First-principles data

KTbS2 (R-3m); the Hubbard-I limit (on PBEsol, with multiplets scaled to measurement); f-ion oxidation state (Hubbard-I) 3; energy to transfer an electron from the valence band to the f shell (Hubbard-I) 4.9 eV